Calculated properties

Formula  Symmetry  Case  experimental value  Functional  Remark  Result
Ga2GeS  R-3m  -  -  PET-OMat-S (machine-learned potential)  -  formation enthalpy -0.11 eV per atom
CdScAsS  R3m  -  -  DFT-LDA  -  mean atomic volume 25.6 Å³/atom
Pt3Au2  P-3m1  +3% biaxial strain in the (11-20) plane, other dimensions held  -  PET-OMAD-S (machine-learned potential)  without LO-TO splitting  maximum zone-center phonon frequency (no LO-TO splitting) 136 cm-1
CsI3Rb2  P-3m1  -  -  hybrid DFT (HSE06)  -  computed direct gap Eg,dir 4.799 eV
MoO4W  Cmmm  -  -  DFT (PBEsol)  -  N(E) within ~0.2 eV of EF 0.293 states/eV per atom; arithmetic mean of the Voigt and Reuss shear moduli 150.6 GPa; polycrystalline Young's modulus (Hill) 386.9 GPa; directionally averaged bare plasma frequency 4.186 eV; orientation-averaged ρλ product 15.37 10⁻¹⁶ Ω m²; Poisson's ratio (Voigt–Reuss–Hill average) 0.284
InTe  R3m  -  InTe (Fm-3m): volume 29.22 Å³/atom (diffraction)  r²SCAN+D3(BJ)  -  mean atomic volume 36.0 Å³/atom
AgBa2FO2  R-3m  -  -  DFT (PBEsol)  -  arithmetic mean of the Voigt and Reuss shear moduli 12.86 GPa; polycrystalline Young's modulus (Hill) 35.55 GPa; elastic tensor component C11 78.33 GPa; elastic tensor component C12 51.33 GPa; elastic tensor component C13 38.74 GPa
ScInAl2N4  Cm  -  -  DFT (PBEsol)  -  mean atomic volume 10.2 Å³/atom
InRu3V2  P4/mmm  -  -  OFR2  -  mean atomic volume 14.3 Å³/atom
CuSnZr  P6_3mc  -  -  hybrid DFT (HSE06)  -  N(E) within ~0.2 eV of EF 0.376 states/eV per atom
Al3BN2P2  P-4m2  -  -  DFT (PBEsol)  -  elastic tensor component C33 209.4 GPa; elastic tensor component C44 122.0 GPa; Poisson's ratio (Voigt–Reuss–Hill average) 0.254; empirical Vickers hardness estimate 13.41 GPa; polycrystalline longitudinal sound velocity 9.579 km s⁻¹; vt (polycrystal) 5.500 km s⁻¹
GaPtRh2  P4/mmm  in the Rh2PtSn lattice  -  DFT-LDA  -  N(E) within ~0.2 eV of EF 1.016 states/eV per atom; Fermi velocity averaged over the Fermi surface 3.421 10⁵ m/s